Task: estimate the r2SCAN meta-GGA result for rhombohedral Sn₂Sr₂Te [R3̄m].
Answer: formation energy -1.16 eV/atom

Task: estimate the HSE06 hybrid DFT result for monoclinic Cd₅Cs₄PdS₈ [C2].
Answer: computed least direct gap 2.55 eV and computed band gap with spin-orbit coupling 2.42 eV

Q: What does r2SCAN meta-GGA give for B3NO6 [P1]?
A: The volume is 12.4 Å³/atom.

Q: What does PET-MAD, harmonic, on a structure that the potential relaxed and DFT didn't give for trigonal Lu₂O₅Pt [P3m1]?
A: The lowest optical phonon at Γ (negative if imaginary) by a learned potential is 63 cm⁻¹, the highest phonon at Γ without the LO shift by a learned potential is 718 cm⁻¹, the lowest phonon among the waves that double the cell (negative if imaginary) by a learned potential is 36 cm⁻¹, the most imaginary phonon (negative, or 0 if there is none) by a learned potential is 0 cm⁻¹, the top of the phonon spectrum by a learned potential is 734 cm⁻¹ and the mean phonon frequency by a learned potential is 341 cm⁻¹.

Q: What does r2SCAN meta-GGA give for rhombohedral In₄N₅Sc [R3m]?
A: The density is 6.43 g/cm³, the energy above competing phases is 100 meV/atom and the cohesive energy is 4.17 eV/atom.

Task: estimate the r2SCANh result for hexagonal Al₂Cs₃H₉ [P6₃/mmc].
Answer: energy to give off H2 1.03 eV per molecule and mass that the first step gives off as H2 0.60 %

Q: What does r2SCAN meta-GGA give for Be2AlGe2N5 [P21]?
A: The formation energy is -0.93 eV/atom.

Q: What does HSE06 hybrid DFT give for tetragonal yttrium orthovanadate [I4₁/amd]?
A: The computed least direct gap is 4.49 eV.
As measured, it has a band gap of 3.8 eV (zircon, single crystal, optical absorption and reflectance).

Q: What does r2SCAN+rVV10 give for monoclinic NSe₄SrV₃ [C2/m] (remark: the magnetic order is undecided)?
A: The largest atomic moment is 1.41 μB, the magnetisation is 0.26 T and the lead of parallel spins over the best other order is -22 meV per magnetic atom.

Q: What does r2SCAN meta-GGA give for tetragonal As₂BaGaLiO₅Sc₂Sr₂ [I4̄m2]?
A: The electron mass in the lightest direction is 0.30 mₑ, the electron mass in the heaviest direction is 2.86 mₑ, the electrons' distance to the next band at their edge is 0.14 eV, the electrons' least distance to the next band, among the states near their edge is 0.03 eV, the distance from the electrons' edge to the other spin's is 0.00 eV and the hole mass in the lightest direction is 0.43 mₑ.

Q: What does r2SCAN meta-GGA give for trigonal Co₂Ge₅Mn₃ [P3m1]?
A: The density is 6.65 g/cm³, the energy above competing phases is 71 meV/atom, the cohesive energy is 3.96 eV/atom and the states at Fermi level is 0.29 per eV per atom.

Task: estimate the r2SCAN meta-GGA result for the (110) cubic Co₃Fe surface [Fm3̄m].
Answer: work function 4.84 eV

Task: estimate the r2SCAN meta-GGA result for orthorhombic Ca₂O₃Zn [Cmc2₁].
Answer: volume 14.7 Å³/atom

Task: estimate the DFT (PBEsol) result for V3CrNi8 [Fmmm].
Answer: bulk modulus 244 GPa

Task: estimate the r2SCAN+rVV10 result for FeRh11Bi36 [P-3].
Answer: shear modulus 41 GPa and Young's modulus 105 GPa

Task: estimate the a test of r2SCAN+U's magnetic order (no splitting calculated) result for monoclinic O₄V₃ [C2/c] (remark: not an altermagnet).
Answer: mean altermagnetic splitting in HSE06 0.000 eV

Q: What does HSE06 hybrid DFT give for monoclinic Be₅CaP₄ [P2₁/c]?
A: The computed band gap is 1.24 eV.

Task: estimate the r2SCAN+rVV10 result for triclinic C₂Ga₂N₄O [P1].
Answer: formation energy -0.53 eV/atom

Q: What does r2SCAN+rVV10 give for orthorhombic PdS₆TaY₂ [Pnma]?
A: The formation energy is -1.64 eV/atom.

Q: What does r2SCAN meta-GGA give for the (051) orthorhombic B₁₈C₃Tm surface [Imm2] (remark: may be polar)?
A: The surface energy is 2.93 J/m2.

Q: What does r2SCAN meta-GGA give for orthorhombic Li₂NbO₃ [Immm]?
A: The shear modulus is 101 GPa and the Young's modulus is 247 GPa.

Q: What does r2SCAN meta-GGA give for triclinic Ca₃O₁₂Se₃ [P1]?
A: The bulk modulus is 30 GPa.

Task: estimate the r2SCAN, from the Fermi surface result for trigonal Fe₈Nb₃Zn [P3m1].
Answer: mean plasma frequency 1.50 eV

Q: What does r2SCAN meta-GGA give for rhombohedral In₃N₄Y [R3̄m]?
A: The volume is 13.2 Å³/atom.